DFT results

| formula | symmetry | functional | cell volume per atom [Å³ per atom] | observed |
|---|---|---|---|---|
| Au1 In1 P2 | C2/m | r2SCAN meta-GGA | 21 | - |
| Ba5Sr4Mg2 | Pbam | r2SCAN meta-GGA | 55 | - |
| MnNpBr5 | C2/c | r²SCAN+U | 39 | - |
| Ba1 In2 P2 | P2/m | r²SCAN+rVV10 | 27 | Ba1 In2 P2 (P21/m): volume 26.92 Å³/atom (90 K, diffraction) |